{"formula": "RbCdBr3", "sg": "Pnma", "case": "(111) surface", "xc": "r2SCAN+rVV10", "surface energy [J/m²]": 0.29}
{"formula": "Pb2Lu2O7", "sg": "Fd-3m", "xc": "HSE06", "volume [Å³ per atom]": 13.3}
{"formula": "WLi4O5", "sg": "P-1", "xc": "HSE06", "calculated band gap [eV]": 5.17, "expt.": "band gap 4.12 eV (powder, UV-Vis diffuse reflectance)"}
{"formula": "Zn2InSbO6", "sg": "R3", "xc": "r²SCAN", "energy of formation [eV per atom]": -1.68}
{"formula": "CuPt2", "sg": "Pnma", "xc": "r²SCAN", "density [g/cm³]": 17.67, "energy above competing phases [meV/atom]": 27, "cohesive energy [eV/atom]": 5.21, "states at Fermi level [per eV per atom]": 0.75}
{"formula": "InPt4Gd(211) surface", "sg": "F-43m", "xc": "r²SCAN", "surface energy [J/m²]": 1.42}
{"formula": "BeHg3S4", "sg": "I-42m", "xc": "HSE06+D3", "volume [Å³ per atom]": 21.4}
{"formula": "CdAg2SiO4(001) surface", "sg": "I-4", "xc": "r2SCAN+rVV10", "remark": "the crystal distorts in a learned potential", "semilocal electron affinity [eV]": 5.01, "semilocal ionisation energy [eV]": 5.21}